Al2SSe, nanosheet by LDA → IP 5.96 eV
HfS4Sn (space group C2/m, no. 12), nanosheet, 1 layer by LDA → IP 6.69 eV
AlCu2InO4 (space group C2/m, no. 12), (010) slab, 6.2 Å film by PBE → IP 4.78 eV
B2InN3, neutral N vacancy in a sheet, 24-atom cell by LDA (remark: doubtful) → IP 4.23 eV
Sb4Se3Te3 (space group Cm, no. 8), nanosheet, 3 layers by r2SCAN+D3(BJ) (remark: doubtful) → IP 4.58 eV
β-N4Sn3, (0001) slab, 8.6 Å film by PBEsol → IP 5.79 eV; vs experimental value: N4Sn3 (Fd-3m): ionisation energy 5.9 eV (film)
MgHf2O5 (space group Cmcm), (001) surface, 10.4 Å film by r2SCAN → IP 5.64 eV
GeO4Si (space group C2221, no. 20), (110) slab, 15.0 Å film by PBE0@PBE → IP 10.05 eV
AgCuLi4Sb2 (space group R3m, no. 160), (11-20) slab, 9.2 Å film by vdW-DF-C09 → IP 3.46 eV
SnSi3 (space group R3m), (11-20) surface, 6.1 Å film, hydrogen-capped by HSE06@PBE → IP 5.19 eV
MoSeTe (space group P63mc, no. 186), nanosheet, 1 layer by rev-vdW-DF2 (remark: doubtful) → IP 4.99 eV
CdHgTe2 (space group P3m1), (11-20) surface, 9.2 Å film by HSE06+D3(BJ) → IP 5.66 eV
Zn4S2SeTe (space group Cm), (010) surface, 4.0 Å film by LDA → IP 5.95 eV
Bi2SeS2 (space group Pm), sheet, 2 layers by PBEsol+D3(BJ) (remark: doubtful) → IP 5.99 eV
chalcopyrite BeN2Si (space group I-42d, no. 122), (110) slab, 7.2 Å film by PBE → IP 6.04 eV
Sn2PtSSe5 (space group Cm), sheet, 1 layer by HSE06 (remark: doubtful) → IP 6.59 eV